CsGeI3 (space group R3m) by HSE06 -> theoretical VBM–CBM gap 1.46 eV [experiment: band gap 1.6 eV]
lanthanum silver antimonide LaAgSb<sub>2</sub> (space group P4/nmm, no. 129) by HSE06, corrected for spin-orbit coupling -> ΔE<sub>f</sub> -0.88 eV/atom
bixbyite Y<sub>2</sub>O<sub>3</sub> by B3LYP -> a-axis lattice constant 10.676 Å [experiment: a = 10.6 Å (bixbyite, phase in directionally solidified NiO-Y2O3 eutectic, X-ray diffraction)]
tin tantalum oxide Sn<sub>2</sub>Ta<sub>2</sub>O<sub>7</sub> (space group Fd-3m, no. 227) by HSE06, corrected for spin-orbit coupling -> theoretical smallest direct gap 2.33 eV
full-Heusler Cu<sub>2</sub>MnIn by rev-vdW-DF2 -> ΔE<sub>f</sub> 0.09 eV/atom
C40 TaSi<sub>2</sub> by PET-OMATPES (a learned potential that was trained on r²SCAN), at its own relaxed structure and not DFT's -> ΔE<sub>f</sub> -0.45 eV/atom [experiment: formation enthalpy -119.2 kJ/mol, or -0.4118 eV/atom (298 K)]
fcc Cu by r²SCAN, Reuss's bound at 300 K -> bulk modulus K 153 GPa [experiment: bulk modulus 139 GPa (fcc, synchrotron powder XRD under pressure)]
Lu5Si3 (space group P63/mcm) by OFR2 -> ΔE<sub>f</sub> -0.73 eV/atom